Computed values

According to PBE, Mn3Ni6InGa2 in P-3m1 has a lattice parameter a of 4.154 Å, a c lattice constant of 10.27 Å, a D_calc of 8.346 g/cm^3, an average nearest-neighbor distance ⟨d_NN⟩ of 2.485 Å and a closest atom–atom distance of 2.446 Å.
According to PBEsol, GaAlO3 in R32 has a lattice parameter a of 4.896 Å, a c lattice constant of 13.23 Å, a D_calc of 5.246 g/cm^3, an average nearest-neighbor distance ⟨d_NN⟩ of 1.898 Å and an average distance d_avg from Ga to the 6 nearest atoms of 1.999 Å.
According to PBE, wurtzite BP in P63mc has a lattice parameter a of 3.200 Å and a c lattice constant of 5.307 Å.
At the PBE level, Mg2GeSiN4 in Pc shows a lattice parameter a of 5.129 Å, a lattice parameter b of 6.590 Å and a c lattice constant of 5.425 Å.
At the PBEsol level, a substitutional Zr impurity at the Hf site in HfSiS in P4/nmm (biaxial ε_∥ = -1% on (001), doping level 1/8) shows a lattice parameter a of 3.468 Å, a c lattice constant of 8.015 Å, a mean dopant–neighbour distance over the 9 closest atoms of 2.708 Å and a ΔV_atom/V_atom of 0.174 %.
At the r²SCAN level, MoCo2B4 in Immm shows a lattice parameter a of 3.013 Å, a lattice parameter b of 3.048 Å, a c lattice constant of 12.38 Å, a D_calc of 7.510 g/cm^3, an average nearest-neighbor distance ⟨d_NN⟩ of 1.927 Å and a closest atom–atom distance of 1.785 Å. When it is measured, a = 3.013, b = 3.072, c = 12.524 Å (single crystal, 293 K, single-crystal X-ray diffraction, on the paper's own axes).
According to PBE, a substitutional S impurity at the Cl site in K2PtCl4 in P4/mmm (1-in-16 replacement) has a lattice parameter a of 7.133 Å, a c lattice constant of 4.205 Å, an average distance from the dopant site to its nearest neighbor of 2.223 Å and a ΔV_atom/V_atom of 0.570 %.
At the PBEsol level, Li2ZnGe in F-43m shows a lattice parameter a of 6.095 Å, a D_calc of 4.456 g/cm^3, an average nearest-neighbor distance ⟨d_NN⟩ of 2.639 Å and a closest atom–atom distance of 2.639 Å. Experimentally, Li2ZnGe (F-43m) has a = 6.114 Å (diffraction). Experimentally, Li2ZnGe (low-temperature β, Li2ZnSi type, P-3m1) has a density of 3.77 g/cm³ (X-ray density, X-ray diffraction).